First-principles data

VMnSi2 [F-43m] by rSCAN (remark: doubtful) → energy of formation 0.00 eV per atom
Ru2Ti2CN [Pm] by r2SCAN+D3(BJ) → energy of formation -0.63 eV per atom
orthorhombic Ta₂TiAl₉ [Fmmm, No. 69] by MS2 (remark: doubtful: it includes the strain energy of another functional's geometry) → energy of formation -0.35 eV per atom
tetragonal Ti₄Fe [I4/m, No. 87] by DFT (PBEsol) → energy of formation -0.17 eV per atom
tetragonal Cs₂MgPbSe₄ [I4̄2m, No. 121] by hybrid DFT (HSE06) → energy of formation -0.98 eV per atom
cubic Ta₃Ru [Fm3̄m, No. 225] by OFR2 (remark: doubtful: it includes the strain energy of another functional's geometry) → energy of formation -0.21 eV per atom
stannite-type Cu₂ZnSnS₄ by DFT (LDA) (remark: doubtful: it includes the strain energy of another functional's geometry) → energy of formation -0.55 eV per atom [experiment: Cu2ZnSnS4 (I-4): formation enthalpy -467.6 kJ/mol]
Ge4SnSSe4 [R3m] by rVV10 (remark: doubtful: it includes the strain energy of another functional's geometry) → energy of formation -0.30 eV per atom
tetragonal Ag₂CdSe₄ [I4₁/a, No. 88] by DFT (r2SCAN) → energy of formation -0.12 eV per atom
α-PtO2 [P-3m1] by r2SCAN+D3(BJ) → energy of formation -0.56 eV per atom [experiment: PtO2 (phase not stated): formation enthalpy -0.464 eV/atom (298 K)]
WTaAl6 [C2/m] by DFT (PBEsol) → energy of formation -0.22 eV per atom
orthorhombic Mo₂Pb₃Sb [Fmm2, No. 42] by SOGGA11 → energy of formation 0.19 eV per atom
Mg2Cd2SSe2Te [Amm2] by PET-OMat-S (machine-learned potential) → energy of formation -0.86 eV per atom
monoclinic Li₂CdSnTe₃Se [Cm, No. 8] by MACE-MPA-0 (machine-learned potential) → energy of formation -0.64 eV per atom
trigonal SnTi₂Te₆ [P3̄1m, No. 162] by rev-vdW-DF2 → energy of formation -0.55 eV per atom
cubic CaMgAl₄ [F4̄3m, No. 216] by hybrid DFT (HSE06) (remark: doubtful: it includes the strain energy of another functional's geometry) → energy of formation -0.15 eV per atom